## Au2AlFeO4 in R-3m, no. 166
DFT (r2SCAN) results
second-order elastic constant C13: 113.9 GPa
second-order elastic constant C33: 490.0 GPa
second-order elastic constant C44: 30.68 GPa
maximum spin magnetic moment on a single atom: 3.998 μB
Poisson's ratio (Hill): 0.343
polycrystalline longitudinal elastic wave velocity vl: 5.209 km s⁻¹

## Ca3Mg2Li2P4 in P-3m1, no. 164
rSCAN results
calculated min. direct gap: 2.447 eV

## Ca2Pd3AgGa4 in P-4m2, no. 115
DFT (r2SCAN) results
atomic volume: 19.2 Å3/atom

## TiTaNb in P3m1, no. 156
MACE-MPA-0 (machine-learned potential) results
bulk modulus K: 147 GPa

## TaWIr6 in P-6m2
hybrid DFT (HSE06) results
remark: doubtful: it includes the strain energy of another functional's geometry
ΔHf: -0.65 eV atom⁻¹

## B3 beryllium monosulfide, +2% (001) biaxial strain
SevenNet-l3i5 (machine-learned potential) results
E_strain: 4.740 meV/atom
average in-plane normal stress (+ tensile, − compressive): 2.573 GPa

## BaSr3Hf4O12 in Amm2, no. 38
DFT (r2SCAN) results
remark: doubtful
directionally averaged hole effective mass (harmonic mean): 1.940 m_e

## GaAlTe2 in I4/mcm, no. 140, keeping the GaAlSe2 lattice
DFT (r2SCAN) results
electronic density of states near the Fermi level (within about 0.2 eV): 0.025 states/eV per atom

## YPd2Zn in R-3m
PET-OMAD-S (machine-learned potential) results
softest optical mode frequency at q = 0 (negative if unstable): 80.57 cm⁻¹

## Ca4Te3S in Pm-3m, on the lattice of Sr4Te3S
DFT (r2SCAN) results
average nearest-neighbor distance: 3.286 Å
mean bond length between the Ca site and its 6 nearest neighbours: 3.286 Å

## Hf2Ni2Au in P4/mbm, no. 127, -3% (100) biaxial strain
hybrid DFT (HSE06) results
atomic volume: 15.3 Å3/atom

## AlC4O2F2 in P-1, no. 2
SOGGA results
electronic density of states near the Fermi level (within about 0.4 eV): 0.143 states/eV per atom

## Mg2SeS in P-4m2, no. 115, uniaxial strain ε = -3% along [100]
SevenNet-l3i5 (machine-learned potential) results
E_strain: 3.618 meV/atom
uniaxial tensile stress (negative in compression): -1.559 GPa

## Ta5Ni in P4/mmm, no. 123
EAM (force field) results
remark: without LO-TO splitting
top zone-centre optical mode: 195 cm⁻¹

## W10O29 in P2/m, no. 10, under +2.4% shear between [001] and [010]
hybrid DFT (HSE06) results
remark: doubtful: the cell isn't fully relaxed
electronic density of states near the Fermi level (within about 0.4 eV): 0.086 states/eV per atom
E_strain: 0.811 meV/atom
shear stress component: 1.520 GPa

## cubic zirconium(IV) carbide
LDA (VWN)+SOC results
electronic density of states near the Fermi level (within about 0.2 eV): 0.152 states/eV per atom
mean Fermi speed: 5.365 10⁵ m/s

## Sc2C in P-3m1, -1.5% biaxial strain in the (0001) plane
hybrid DFT (HSE06) results
atomic volume: 17.5 Å3/atom

## Mn2AlGa in P4/mmm
PET-OMat-S (machine-learned potential) results
softest optical mode frequency at q = 0 (negative if unstable): -65.61 cm⁻¹

## CuSn3O4 in P4mm, +2% biaxial strain in the (001) plane
r2SCAN+rVV10 results
εzz (z normal to the (001) plane): -2.267 %

## InGa6As7 in R3m, no. 160, keeping the InGa6P7 lattice
DFT (r2SCAN) results
remark: doubtful
average electron effective mass: 0.16 m_e

## Ti2Se in P63/mmc, no. 194
RPA@r2SCAN results
ΔHf: -0.82 eV atom⁻¹

## ZnO in P3m1, +3.6% biaxial strain in the (0001) plane
DFT (r2SCAN) results
cell parameter a: 3.354 Å
lattice parameter c: 15.16 Å
density: 5.492 g/cm³
average nearest-neighbor distance: 1.999 Å
min. O–1NN distance: 1.994 Å
maximum distance from O to its first-shell neighbors: 2.007 Å
experimental value: unstrained ZnO (P63mc): density 5.606 g/cm³ (bulk)

## CsBaTeF in P4/nmm, no. 129
DFT (PBEsol) results
directionally averaged hole effective mass (harmonic mean): 1.190 m_e

## YAl2 in Fd-3m
DFT (PBEsol) results
density: 3.987 g/cm³
average nearest-neighbor distance: 2.919 Å
cell parameter a: 7.808 Å
mean bond length between the Y site and its 16 nearest neighbours: 3.273 Å
experimental value: density 3.933 g/cm³ (X-ray density), a = 7.86 Å (MgCu2 type (C15))

## LaAlTiO5 in C2/c, on the lattice of LaAlSiO5
DD-r2SCANH results
strong-absorption onset (α = 10 μm⁻¹): 7.016 eV
optical reflectance for 589 nm light: 10.33 %
refractive index n (λ = 589 nm): 1.948
589 nm extinction coefficient: 0.000
refractive index n (λ = 193 nm): 2.405
193 nm extinction coefficient: 0.041

## Mg2CdZnO4 in Pm, +0.8% uniaxial strain along [100]
PBEsol+D3 results
atomic volume: 12.9 Å3/atom

## Föppl-structure dilithium peroxide, uniaxial strain ε = +1.5% along [1-100]
DFT (r2SCAN) results
atomic volume: 8.0 Å3/atom
experimental value: unstrained LiO (P63/mmc): volume 8.37 Å³/atom (diffraction)

## La3ScPt4 in P4/mmm, no. 123
DFT (r2SCAN) results
ΔHf: -1.15 eV atom⁻¹

## In2ZnSiO4 in C2/m, no. 12
MACE-MPA-0 (machine-learned potential) results
isotropic shear modulus μ (Hill approximation): 45.44 GPa
modulus of elasticity (Hill average): 121.1 GPa
Poisson's ratio (Hill): 0.332
polycrystalline longitudinal elastic wave velocity vl: 5.376 km s⁻¹
polycrystalline shear wave velocity: 2.696 km s⁻¹
θD^el: 384.4 K

## NaCuSe in Cmme, no. 67, +1% (001) biaxial strain
MACE-MPA-0 (machine-learned potential) results
remark: doubtful: it relaxed to a cell whose proportions differ from the given one's by over 8%
atomic volume: 25.4 Å3/atom
experimental value: unstrained NaCuSe (P4/nmm): volume 19.11 Å³/atom (diffraction)

## Y2FeC in Immm, no. 71, alternating spin-up and spin-down (001) planes
GAM results
atomic volume: 21.1 Å3/atom

## KRbSn2O3 in R-3m, no. 166
DFT (PBEsol) results
directionally averaged hole effective mass (harmonic mean): 0.180 m_e
median energy of optical excitations: 4.150 eV